When B1 magnesium telluride is calculated with DFT (r2SCAN), the volume per atom is 26.3 Å³/atom. When MgTe (P63mc) is measured, the volume is 32.42 Å³/atom (diffraction).
When open-framework elemental silicon (Si24) (Cmcm) (+0.8% uniaxial strain parallel to [010]) is calculated with hybrid DFT (HSE06), the volume per atom is 21.7 Å³/atom. In the lab, unstrained Si (Fd-3m) shows a volume of 20.02 Å³/atom (298 K, diffraction).
We ran vdW-DF2 on ordered In₀.₇₅Al₀.₂₅P₀.₇₅Sb₀.₂₅ (R3m) and found that its E_form is -0.24 eV/atom.
When PbCd₅Se₆ (C2/m) is calculated with DFT (PBEsol), the calculated VBM–CBM gap is 0.00 eV.